Simulation summary

| Crystal | Space group | Case | experimental value | Theory | Remark | Result |
|---|---|---|---|---|---|---|
| LiNbO2 | P63/mmc | +2% biaxial strain in the (0001) plane | unstrained LiNbO2 (P63/mmc): volume 9.66 Å³/atom (diffraction) | r2SCAN | - | mean atomic volume 10 A^3/atom |
| WSeTe | - | sheet, +2% uniaxial strain in its plane, at right angles to a shortest lattice vector | - | HSE06 | - | computed smallest valence-to-conduction band gap at the same k-point 1.857 eV |
| Sr2SnZrO6 | P4/mmm | - | - | HSE06@PBE | - | computed smallest valence-to-conduction band gap at the same k-point 5.553 eV |
| Pt2LiZn | P4/mmm | - | - | LDA | - | mean atomic volume 13 A^3/atom |
| InAlP2 | P-6m2 | - | - | PBE+D3(BJ) | - | Fermi-surface average of v_F 3.610 10⁵ m/s |
| AgCu4NiSn2 | Amm2 | biaxially strained by +1% in the (100) plane, cell otherwise fixed | - | PBEsol | doubtful | energy relative to the unstrained structure 2.134 meV per atom |
| Y2MnAlO6 | P4/mmm | - | - | PET-OMat-S (machine-learned potential) | without LO-TO splitting | ω_max(Γ) 770 cm-1 |
| rock-salt VN | - | lattice parameters set to TiN values | VN (Fm-3m): C11 533 GPa (film, line-focus acoustic microscopy); VN (cubic, Fm-3m): C12 121 GPa (epitaxial single-crystal film on MgO(001), 1.2 um thick, SAW velocity directional variation); unstrained VN (NaCl type, Fm-3m): shear modulus 142 GPa, Young's modulus 357 GPa | revPBE | doubtful: the cell's symmetry or starting geometry may have kept it from a lower structure | mean density of states in a window of roughly ±0.2 eV centred on E_F 1.017 states/eV per atom; Fermi-surface average of v_F 3.768 10⁵ m/s; Hill-averaged shear modulus G_H 114.7 GPa; Hill-averaged Young's modulus 287.9 GPa; elastic tensor component C11 349.6 GPa; elastic tensor component C12 119.8 GPa |
| La2FeMnO6 | Fm-3m | - | - | LDA | - | mean density of states in a window of roughly ±0.2 eV centred on E_F 0.418 states/eV per atom; spin polarisation near the Fermi level -54.93 %; Hill-averaged shear modulus G_H 102.7 GPa; Hill-averaged Young's modulus 258.0 GPa; elastic tensor component C11 334.6 GPa; elastic tensor component C12 96.91 GPa |
| ZrTiN2O | Cm | - | - | PBEsol | - | shortest N nearest-neighbour distance 1.931 angstrom; longest N–X distance (X = first-shell neighbor) 2.311 angstrom |
| B2 NiGa | Pm-3m | - | volume 12.02 Å³/atom (diffraction) | r2SCAN | - | mean atomic volume 12 A^3/atom |
| rock-salt TiN | Fm-3m | -3% biaxial strain parallel to (001) | unstrained TiN (Fm-3m): volume 9.49 Å³/atom (diffraction) | optB86b-vdW | - | mean atomic volume 9 A^3/atom |
| hcp Ni | - | - | Ni (fcc, Fm-3m): bulk modulus 177.3 GPa | PBE | - | bulk modulus B 195 GPa |
| Al2NiAg | R3m | - | - | PBEsol | - | theoretical density 6.311 g/cm^3; avg. NN distance r_NN 2.562 angstrom; unit-cell parameter a 2.813 angstrom; cell parameter along the c axis 25.39 angstrom; average nearest-neighbor distance at the 12-coordinate Al site 2.760 angstrom |
| LiIn2Ge2 | I41/amd | - | - | PET-OMAD-S (machine-learned potential) | - | formation energy per atom 0.0 eV atom⁻¹ |
| Zn4SeS3 | P-43m | - | - | r²SCAN+D4 | - | ε_s 9 |
| Sn9Ge3O16 | C222 | - | - | r2SCAN | - | mean atomic volume 15 A^3/atom |
| ZrGe2SiO8 | Cmm2 | - | - | r2SCAN | - | mean atomic volume 10 A^3/atom |
| SnGeSi2O8 | Pmmm | +0.5% uniaxial strain along [010] | - | revPBE+D3(BJ) | - | electron effective mass m* 0.28 m_0 |
| MoWS3Se | Pm | - | - | r²SCAN+D3(BJ) | - | mean atomic volume 19 A^3/atom |
| R8 Ge | R-3 | - | Ge (Fd-3m): volume 22.64 Å³/atom (298 K, diffraction) | PBE | - | mean atomic volume 22 A^3/atom |
| InGa3Al2N6 | P-4m2 | - | - | PBE | - | lowest optical phonon frequency at Γ (imaginary shown as negative) 91.96 cm-1 |
| TlSe-type InGaSe2 | - | - | a = 8.051, c = 6.317 Å (X-ray diffraction) | r2SCAN | - | unit-cell parameter a 8.119 angstrom; cell parameter along the c axis 6.332 angstrom; theoretical density 5.450 g/cm^3; avg. NN distance r_NN 2.617 angstrom; shortest Ga nearest-neighbour distance 2.434 angstrom; longest Ga–X distance (X = first-shell neighbor) 2.434 angstrom |
| Hf3ZrO8 | Amm2 | - | - | SevenNet-0 (machine-learned potential) | - | mean atomic volume 11 A^3/atom |